Calculated properties

S1 Sb4 Se5, 2D sheet, uniaxial ΔL/L0 = +1.6% along the in-plane direction orthogonal to a shortest lattice vector | DFT-PBEsol | a 3.905 Å | b 14.33 Å | average nearest-neighbor distance ⟨dNN⟩ 2.608 Å | out-of-plane distance between the outermost atoms 6.761 Å | shortest bond length from Se to its first coordination sphere 2.617 Å | maximum first-shell Se–neighbour separation r_max 3.165 Å
hexagonal C1 Mo2 N2 Nb1 (P6̄m2), biaxial ε∥ = -0.5%, (112̄0) plane | DFT-PBEsol | a 2.886 Å | length of lattice vector c 8.405 Å | ρ_calc 8.862 g cm⁻³ | average nearest-neighbor distance ⟨dNN⟩ 2.169 Å | shortest bond length from Mo to its first coordination sphere 2.163 Å | maximum first-shell Mo–neighbour separation r_max 2.171 Å
NaCrO2 (C2/m), -1.5% uniaxial strain along [001] | DFT-PBEsol | a 5.066 Å | b 2.985 Å | length of lattice vector c 5.509 Å | ρ_calc 4.479 g cm⁻³ | average nearest-neighbor distance ⟨dNN⟩ 2.073 Å | shortest bond length from Cr to its first coordination sphere 1.999 Å
hexagonal Al5 Co3 Ru2 (P6̄m2) | DFT-PBE | a 2.718 Å | length of lattice vector c 21.46 Å | ρ_calc 6.215 g cm⁻³ | average nearest-neighbor distance ⟨dNN⟩ 2.561 Å
tetragonal Hf1 O8 Zr3 (P4̄m2), biaxial ε∥ = +0.75%, (001) plane | DFT-PBE | a 3.644 Å | length of lattice vector c 10.51 Å | ρ_calc 6.903 g cm⁻³ | average nearest-neighbor distance ⟨dNN⟩ 2.084 Å | shortest bond length from O to its first coordination sphere 2.080 Å | maximum first-shell O–neighbour separation r_max 2.086 Å
ceria (CeO₂) (Fm3̄m), biaxial ε∥ = +1%, (111) plane | DFT-PBEsol | a 5.414 Å | ρ_calc 7.205 g cm⁻³ | average nearest-neighbor distance ⟨dNN⟩ 2.315 Å | shortest bond length from Ce to its first coordination sphere 2.315 Å | maximum first-shell Ce–neighbour separation r_max 2.354 Å | relative change in the (111) interplanar spacing -1.095 % [measured: unstrained CeO2 (Fm-3m): a = 5.409 Å (powder, minor phase in V-Ti-Cr-Fe alloy, XRD Rietveld refinement), density = 7132 kg/m³ (296 K)]
orthorhombic Au1 Pt1 Sn8 (C222), biaxial ε∥ = -2.4%, (010) plane | DFT-PBE | a 6.476 Å | b 12.07 Å | length of lattice vector c 6.407 Å | ρ_calc 8.901 g cm⁻³ | average nearest-neighbor distance ⟨dNN⟩ 2.830 Å | shortest bond length from Au to its first coordination sphere 2.886 Å
orthorhombic CrVO₄ (Cmcm) | DFT (r2SCAN) (remark: not the ground state) | a 5.560 Å | b 8.245 Å | length of lattice vector c 6.038 Å | ρ_calc 4.006 g cm⁻³ | average nearest-neighbor distance ⟨dNN⟩ 1.754 Å [measured: a = 5.589, b = 8.252, c = 5.993 Å (on the paper's own axes)]
tetragonal Fe (I4/mmm) | DFT-PBE | a 2.417 Å | length of lattice vector c 3.684 Å | ρ_calc 8.614 g cm⁻³ | average nearest-neighbor distance ⟨dNN⟩ 2.417 Å [measured: Fe (Im-3m): density = 7.86 g/cm³ (pure)]
trigonal Al7 Sm7 V6 (P3̄m1) | DFT-PBE | a 5.412 Å | length of lattice vector c 16.80 Å
trigonal C1 Pb1 Sn1 Ta1 (P3m1) | rev-vdW-DF2 | a 3.354 Å | length of lattice vector c 26.12 Å | ρ_calc 10.16 g cm⁻³ | average nearest-neighbor distance ⟨dNN⟩ 2.386 Å
rhombohedral BiFeO₃, biaxial ε∥ = -2.25%, (0001) plane | DFT-PBE | a 5.492 Å | length of lattice vector c 14.27 Å | ρ_calc 8.360 g cm⁻³ | average nearest-neighbor distance ⟨dNN⟩ 2.016 Å | shortest bond length from Fe to its first coordination sphere 1.940 Å | maximum first-shell Fe–neighbour separation r_max 2.137 Å [measured: unstrained BiFeO3 (R3c): density = 8.39 g/cm³ (polycrystal, X-ray); unstrained BiFeO3 (R3c): a = 5.582, c = 13.878 Å (diffraction)]